When C10H18Br2N4S2Sn [No. 2] is calculated with DD-PBE0, the computed minimum vertical band gap is 5.749 eV.
When the lead platinum oxide PbPtO3 [No. 63] (cell parameters taken from BaPtO3) is calculated with GW (G0W0@r²SCAN), the computed minimum vertical band gap is 1.369 eV.
When Cd5Zn2Se7 [R3m] (+1% biaxial strain in the (0001) plane) is calculated with r²SCAN, the computed minimum vertical band gap is 1.078 eV.
In the lab, unstrained KAuPSe3 (C2/m) shows a band gap of 1.93 eV (powder, 295 K, diffuse reflectance absorption edge). We ran HSE on KAuPSe3 [No. 12] (uniaxial strain ∥ [100]: -1.2%) and found that its computed minimum vertical band gap is 2.109 eV, its strain energy per atom is 0.120 meV atom⁻¹ and its σ (uniaxial, tension positive) is -0.199 GPa.